1. EuMn2GeSi (I4mm): DFT-r2SCAN D$_{calc}$ 6.46 g cm⁻³, E$_{compound}$ − E$_{competing}$ phases 3 meV atom⁻¹, E$_{coh}$ per atom 3.99 eV/atom, density of states at the Fermi level 0.46 per eV per atom
2. HfLi$_2$N$_2$ (P$\bar{3}$m1): DFT-r2SCAN calculated direct band gap 3.12 eV
3. Be$_3$F$_9$KMg (P$\bar{6}$c2): the Bethe-Salpeter equation (on r2SCAN's bands) BSE-calculated electron–hole binding energy of the lowest-lying spin-singlet exciton 1.966 eV, energy offset ΔE of the lowest optically bright exciton from the lowest singlet state 20 meV, offset above S$_1$ of the lowest singlet exciton that is not optically dark 20 meV, total oscillator strength per unit volume of the lowest-energy bright exciton 0.31 per nm³, oscillator strength of the first bright exciton along its strongest polarization direction 0.9 per nm³, ΔE$_{ST}$ 144.5 meV
4. CaGe$_2$Ni$_4$ (I4/mcm): DFT-r2SCAN formation energy from the elements -0.39 eV/atom
5. CsFeGeO$_4$ (C2): r2SCAN+U maximum atomic magnetic moment μ$_{max}$ 3.74 Bohr magnetons, magnetisation μ$_{0M}$ 0.00 T, energy of the lowest non-ferromagnetic order relative to the ferromagnetic state -120.9 meV per magnetic atom
6. L-antimony(III) oxide fluoride: DFT-HSE06 calculated direct band gap 4.59 eV
7. In$_2$LiO$_6$Sb (P2$_1$): DFT-r2SCAN D$_{calc}$ 6.35 g cm⁻³, E$_{coh}$ per atom 4.43 eV/atom
8. NdSbO$_4$ (neodymium orthoantimonate) (P2$_1$/c): r2SCAN+rVV10 formation energy from the elements -2.62 eV/atom
9. rutile MnF2 (P42/mnm): DFT-PBE D$_{calc}$ 3.81 g cm⁻³, E$_{coh}$ per atom 4.41 eV/atom [experiment: density 3.891 g/cm³ (298 K), cohesive energy 294 kcal/mol (total bonding energy per mole of formula units)]
10. HfLuO$_6$Sb (P321): r2SCANh magnetic moment per atom 0.00 μB/atom
11. Al$_2$IrMn$_2$Pt$_2$ (I4/mmm): DFT-r2SCAN volume 14.4 Å³ per atom
12. Sr2Mn2CP2 (C2/m): DFT-r2SCAN formation energy from the elements -0.72 eV/atom
13. SrB$_2$O$_4$ (strontium metaborate) (Pbcn): DFT-r2SCAN calculated E$_g$ 5.64 eV
14. BaFe$_2$O$_5$Ra (C2): a study of an altermagnet's splitting in HSE06 (with r2SCAN+rVV10's k-mesh correction) (remark: from a coarse k-mesh) mean altermagnetic spin-splitting energy calculated with the HSE06 hybrid functional 0.057 eV
15. LiO$_6$RbSb$_2$ (P$\bar{3}$1m): r2SCAN+rVV10 K$_0$ 59 GPa
16. MnPTa (Pnma): DFT-PBE formation energy from the elements -0.78 eV/atom
17. caesium silver bismuth chloride double perovskite: DFT-HSE06 calculated E$_g$ 2.82 eV [experiment: band gap 2.77 eV (elpasolite (double perovskite), powder, indirect)]
18. RbSnF3 (R3m): rev-vdW-DF2 magnetic moment per atom 0.00 μB/atom
19. Co$_5$Mn$_2$Sb (I4$_1$/amd): DFT-r2SCAN volume 12.6 Å³ per atom
20. Ca$_6$MoO$_{12}$W (P$\bar{1}$): DFT-r2SCAN volume 12.8 Å³ per atom
21. CdF2 (P-3m1): r2SCAN+rVV10 volume 13.9 Å³ per atom [experiment: CdF2 (Fm-3m): volume 13.03 Å³/atom (diffraction)]
22. hexagonal triberyllium dinitride: r2SCAN+rVV10 volume 6.8 Å³ per atom [experiment: Be3N2 (Ia-3): volume 6.75 Å³/atom (diffraction)]
23. F$_6$HfSr (P$\bar{3}$1c): DFT-HSE06 calculated E$_g$ 9.14 eV
24. Lu2O2(CN2) (P-3m1): DFT-r2SCAN magnetic moment per atom 0.00 μB/atom